DFT results

- Na3LaAc2Te6 in C2/m, No. 12: r2SCAN mass per unit volume 5.421 g/cm³, mean nearest-neighbour distance 3.280 Å, lattice parameter a 8.197 Å, length of lattice vector b 14.20 Å, cell length c 7.996 Å, angle β between the conventional lattice vectors a and c 110.0 deg
- Sr4ZnO5 in I4/mmm, No. 139: PBEsol lowest optical-branch frequency at the BZ center (negative for an imaginary mode) -233.9 cm⁻¹, mean high-frequency relative permittivity 4.273, static refractive index n(0) averaged over directions 2.067, birefringence (ne − no) 0.009
- HfZrSe2Te2 in P-3m1, No. 164: rVV10 average volume per atom 28.5 Å³ per atom
- rock-salt ZrC in Fm-3m, -2% uniaxial strain along [111]: HSE06 theoretical E_gap 0.00 eV
- MgZr2Au3 in P4/mmm, No. 123: SevenNet-l3i5 (machine-learned potential) lowest optical-branch frequency at the BZ center (negative for an imaginary mode) 47.49 cm⁻¹
- ZrV5Ga2N2 in Amm2, No. 38: PET-MAD-S 1.6 (machine-learned potential) lowest optical-branch frequency at the BZ center (negative for an imaginary mode) 93.66 cm⁻¹
- Mg4SSe2Te in P-4m2, No. 115: r2SCAN (remark: without LO-TO splitting) highest Γ-point phonon frequency 343 cm⁻¹
- HfS2Cl2 in P-1, No. 2: PET-MAD-S 1.6+D3(BJ) (machine-learned potential) bulk elastic modulus 25 GPa
- Zn3STe2 in Imm2, No. 44: r2SCAN average volume per atom 25.3 Å³ per atom
- AuCu in Pm-3m: vdW-DF3-opt2 theoretical E_gap 0.00 eV
- L12 Ni3Fe in Pm-3m, -3% uniaxial strain along [110]: SevenNet-0 (machine-learned potential) (remark: without LO-TO splitting) highest Γ-point phonon frequency 309 cm⁻¹
- LiNbPtCd in F-43m, No. 216: LC-ωPBE average volume per atom 15.3 Å³ per atom
- HfZrRu2Sn2 in P-4m2, No. 115: r2SCAN mass per unit volume 9.287 g/cm³, mean nearest-neighbour distance 2.737 Å, lattice parameter a 4.478 Å, cell length c 6.323 Å, average distance from the Sn site to its 4 nearest neighbors 2.741 Å
- TaP in P-62m: HSE06 lowest optical-branch frequency at the BZ center (negative for an imaginary mode) 42.24 cm⁻¹
- Sb2Se2Te in R3m, No. 160, uniaxial strain ε = +1.2% along [1-100]: LDA average volume per atom 27.3 Å³ per atom; vs observed: unstrained Sb2Se2Te (R3m): volume = 28.79 Å³/atom (diffraction)
- HfNbCSi in Pmn21, No. 31: HSE06 (remark: doubtful: it includes the strain energy of another functional's geometry) E_form -0.52 eV per atom
- Y2RuCo3 in R-3m, No. 166: MACE-MPA-0 (machine-learned potential) E_form -0.21 eV per atom
- Sr3PdAs4 in Immm, No. 71: r2SCAN lowest optical-branch frequency at the BZ center (negative for an imaginary mode) 50.43 cm⁻¹
- CuGePS in R3m, on the lattice of CuGePSe: HSEsol (remark: doubtful) theoretical E_gap 0.35 eV
- Ag2Cu in I4/mcm, No. 140: PET-OMAD-S (machine-learned potential) average volume per atom 15.3 Å³ per atom
- KTlH2F4 in I422, No. 97: vdW-DF2 E_form -2.19 eV per atom
- ordered Zr0.5Ti0.5O2 in C2, No. 5, +3% (001) biaxial strain: MS-PBEl strain energy per atom 14.97 meV per atom, average in-plane stress (σxx + σyy)/2 (tensile > 0) 5.774 GPa
- calcium pyrovanadate in P-1, No. 2, uniaxial strain ε = +1.5% along [010]: PBEsol lowest optical-branch frequency at the BZ center (negative for an imaginary mode) 66.42 cm⁻¹, mean high-frequency relative permittivity 4.051, static refractive index n(0) averaged over directions 2.013
- CaNi2AgZn2 in P-3m1, No. 164: SevenNet-l3i5 (machine-learned potential) E_form -0.15 eV per atom